DFT results

When BaInSi2Ge [Imm2] is calculated with DFT-r2SCAN, the E_f is -0.13 eV atom⁻¹.

We ran PET-OMat-S (machine-learned potential) on AsCuPd2 [Fm-3m] and found that its E_f is -0.21 eV atom⁻¹.

We ran DFT-HSE06 on TaZrWMo [P4mm] and found that its E_f is 0.08 eV atom⁻¹.

When AlAsSZn [R3m] is calculated with DFT (LDA) (remark: doubtful: it includes the strain energy of another functional's geometry), the E_f is -0.67 eV atom⁻¹.

We ran N12 on Ir4SbAs3Se4 [R3] and found that its E_f is -0.46 eV atom⁻¹.

When AsAuCd [P3m1] is calculated with RPA@r²SCAN, the E_f is 0.12 eV atom⁻¹.

When HK2RbTe [P4/mmm] is calculated with DFT-PBEsol, the E_f is -0.69 eV atom⁻¹.

When TiIrRhPb [I-4m2] is calculated with DFT-PBEsol, the E_f is -0.34 eV atom⁻¹.

When Al3As2SbSe3Zn3 [Cm] is calculated with r²SCAN+D3(BJ)-ATM, the E_f is -0.65 eV atom⁻¹.

When Br8Cd2GeSn [P-1] is calculated with DFT (LDA) (remark: doubtful: it includes the strain energy of another functional's geometry), the E_f is -1.01 eV atom⁻¹.

We ran PET-OMat-S (machine-learned potential) on Be2Li2PSb [P4mm] and found that its E_f is -0.36 eV atom⁻¹.

When CNb2Si2Sr [P4/mmm] is calculated with DFT-HSE06, the E_f is -0.47 eV atom⁻¹.

When CuLaSe2 [C2/m] is calculated with MS1 (remark: doubtful: it includes the strain energy of another functional's geometry), the E_f is -1.33 eV atom⁻¹.

When IrPt [Pmma] is calculated with DFT-r2SCAN, the E_f is 0.20 eV atom⁻¹.

We ran optB86b-vdW on ScZrO [P4/nmm] and found that its E_f is -2.11 eV atom⁻¹.

We ran DFT-HSE06 on AsGaInSb [P4/nmm] and found that its E_f is 0.01 eV atom⁻¹.

We ran mBEEF on C2O6SrZn [R-3] (remark: doubtful: it includes the strain energy of another functional's geometry) and found that its E_f is -2.07 eV atom⁻¹.

When HgTiO3 [R-3] is calculated with DFT-r2SCAN, the E_f is -2.11 eV atom⁻¹.

We ran DFT-PBEsol on HfIr2TiY [I-4m2] and found that its E_f is -0.75 eV atom⁻¹.

We ran DFT-r2SCAN on Ga2LuZn [P4/mmm] and found that its E_f is -0.48 eV atom⁻¹.

We ran DFT-r2SCAN on MgTlSbCl6 [P312] and found that its E_f is -1.43 eV atom⁻¹.

When ordered Sn0.25Ge0.125Si0.625 [P-42m] is calculated with DFT-HSE06, the E_f is 0.12 eV atom⁻¹.

We ran DFT-r2SCAN on ordered GaP0.8As0.2 [R3m] and found that its E_f is -0.51 eV atom⁻¹.

When C2Si2TiW3 [P3m1] is calculated with DFT-HSE06 (remark: doubtful: it includes the strain energy of another functional's geometry), the E_f is -0.20 eV atom⁻¹.

We ran DFT-PBEsol on H4Rb4SSe2Te [Cm] and found that its E_f is -0.66 eV atom⁻¹.

We ran WC on CsH4Po4Rb3 [Imm2] (remark: doubtful: it includes the strain energy of another functional's geometry) and found that its E_f is -0.53 eV atom⁻¹.

We ran DFT-HSE06 on Ga3GeNi4 [P4/mmm] and found that its E_f is -0.36 eV atom⁻¹.

We ran DFT-HSE06 on BGaIn3NP4 [Cm] and found that its E_f is -0.14 eV atom⁻¹.

When Cu2GaTi [Fm-3m] is calculated with PET-MAD-S 1.6 (machine-learned potential), the E_f is -0.28 eV atom⁻¹.

We ran MS1 on titanite-type CaO5Si2 [C2/c] and found that its E_f is -2.96 eV atom⁻¹. In experiments on CaO5Si2 (P-1), the formation enthalpy is -2483 kJ/mol (by high-temperature oxide melt calorimetry).

When BiHf2NaO6 [R3] is calculated with r²SCAN+D3(BJ)-ATM, the E_f is -2.90 eV atom⁻¹.

We ran DFT (LDA) on sodium iodate (NaIO3) [R3m] and found that its E_f is -1.16 eV atom⁻¹. Measurements on NaIO3 (Pnma) find a formation enthalpy of -481.8 kJ/mol (298.15 K, National Bureau of Standards evaluation of thermochemical measurements).